DFT results

Formula, Space group, Case, experimental value, Functional, Result
YTiGe, "P4/nmm, No. 129", on the lattice of YZrGe, -, MS0, electronic DOS in a window of about ±0.2 eV centered on the Fermi energy 0.913 states/eV per atom
YRuCu, "Imma, No. 74", -, -, HSE06, electronic DOS in a window of about ±0.2 eV centered on the Fermi energy 0.457 states/eV per atom
PbCdSn2Sb4, "I-4, No. 82", -, -, HSE06, electronic DOS in a window of about ±0.2 eV centered on the Fermi energy 0.177 states/eV per atom
Hf2Sn2O, "P-3m1, No. 164", -, -, r2SCAN-L, electronic DOS in a window of about ±0.2 eV centered on the Fermi energy 0.472 states/eV per atom
VTa, P4/nmm, -, -, optPBE-vdW, electronic DOS in a window of about ±0.2 eV centered on the Fermi energy 1.618 states/eV per atom; mean Fermi speed 3.780 10⁵ m/s
VWCN, "P3m1, No. 156", -, -, HSE06, electronic DOS in a window of about ±0.2 eV centered on the Fermi energy 0.084 states/eV per atom
Nb2C, "P-3m1, No. 164", -, -, r2SCAN, electronic DOS in a window of about ±0.2 eV centered on the Fermi energy 0.331 states/eV per atom; mean Fermi speed 3.376 10⁵ m/s
MgLa2VO6, "R-3, No. 148", -, -, PBEsol, electronic DOS in a window of about ±0.2 eV centered on the Fermi energy 0.457 states/eV per atom; spin polarization near the Fermi level 100 %; largest atomic spin magnetic moment 0.789 μ_B
Zr2TiAu, P4/mmm, -0.8% biaxial strain in the (100) plane, -, PBEsol, "electronic DOS in a window of about ±0.2 eV centered on the Fermi energy 0.864 states/eV per atom; mean Fermi speed 2.628 10⁵ m/s; strain energy 1.422 meV per atom; average in-plane normal stress (+ tensile, − compressive) -1.474 GPa"
Co2GaGe, "Fm-3m, No. 225", +3% biaxial strain in the (001) plane, -, PBEsol, "electronic DOS in a window of about ±0.2 eV centered on the Fermi energy 0.490 states/eV per atom; mean Fermi speed 3.801 10⁵ m/s; spin polarization near the Fermi level 19.99 %; largest atomic spin magnetic moment 0.639 μ_B; strain energy 16.05 meV per atom; average in-plane normal stress (+ tensile, − compressive) 7.103 GPa"
ordered Ta1.5Nb0.5W, "Cmm2, No. 35", -, -, optB88-vdW, electronic DOS in a window of about ±0.2 eV centered on the Fermi energy 0.972 states/eV per atom
SrLaIr2P2, "P-3m1, No. 164", -, -, SCAN, electronic DOS in a window of about ±0.2 eV centered on the Fermi energy 0.736 states/eV per atom
LaPtGeN, "P4/nmm, No. 129", -, -, HSE06, electronic DOS in a window of about ±0.2 eV centered on the Fermi energy 0.274 states/eV per atom
Hf2Ge, "I4/mcm, No. 140", -, -, LDA, electronic DOS in a window of about ±0.2 eV centered on the Fermi energy 0.401 states/eV per atom
TiAu2Zn, "P4/mmm, No. 123", on the lattice of ScAu2Zn, -, PBEsol, electronic DOS in a window of about ±0.2 eV centered on the Fermi energy 0.710 states/eV per atom; mean Fermi speed 4.277 10⁵ m/s; spin polarization near the Fermi level 28.81 %; largest atomic spin magnetic moment 0.704 μ_B; unscreened plasma energy averaged over polarisation directions 4.946 eV; free-carrier plasma energy in the ab plane 4.959 eV
Ag2In, "Cm, No. 8", -, -, WC, electronic DOS in a window of about ±0.2 eV centered on the Fermi energy 0.310 states/eV per atom
V3Mo2Rh, "P4/mmm, No. 123", on the lattice of Ta3Mo2Rh, -, HSE06, electronic DOS in a window of about ±0.2 eV centered on the Fermi energy 0.507 states/eV per atom
Hf2CN, "Pmma, No. 51", on the lattice of Nb2CN, -, PBEsol, electronic DOS in a window of about ±0.2 eV centered on the Fermi energy 0.274 states/eV per atom
Au2AgIn, "P4/mmm, No. 123", -, -, PBEsol, electronic DOS in a window of about ±0.2 eV centered on the Fermi energy 0.342 states/eV per atom; mean Fermi speed 10.25 10⁵ m/s; arithmetic mean of the Voigt and Reuss shear moduli 14.39 GPa; VRH Young's modulus 41.42 GPa; c11 110.6 GPa; c12 106.2 GPa
CoNi, "R-3m, No. 166", -, "CoNi (alloy, Fm-3m): ordered moment = 1.8 μB (for Co, neutron diffuse scattering)", r2SCAN+rVV10, electronic DOS in a window of about ±0.2 eV centered on the Fermi energy 1.004 states/eV per atom; mean Fermi speed 3.833 10⁵ m/s; spin polarization near the Fermi level -73.28 %; largest atomic spin magnetic moment 1.921 μ_B
CrRh4, "I4/m, No. 87", +0.5% uniaxial strain along [100], -, r2SCAN+rVV10, electronic DOS in a window of about ±0.2 eV centered on the Fermi energy 0.953 states/eV per atom; spin polarization near the Fermi level 24.18 %; largest atomic spin magnetic moment 2.847 μ_B
Mg2YAg, "F-43m, No. 216", -, -, PBEsol, electronic DOS in a window of about ±0.2 eV centered on the Fermi energy 0.599 states/eV per atom; mean Fermi speed 4.122 10⁵ m/s; arithmetic mean of the Voigt and Reuss shear moduli 25.46 GPa; VRH Young's modulus 66.39 GPa; c11 74.01 GPa; c12 47.62 GPa
Au5In, "P-6m2, No. 187", -, -, LDA, electronic DOS in a window of about ±0.2 eV centered on the Fermi energy 0.282 states/eV per atom
PbGeP2, "I-42d, No. 122", on the lattice of CdGeP2, -, r2SCAN, electronic DOS in a window of about ±0.2 eV centered on the Fermi energy 0.266 states/eV per atom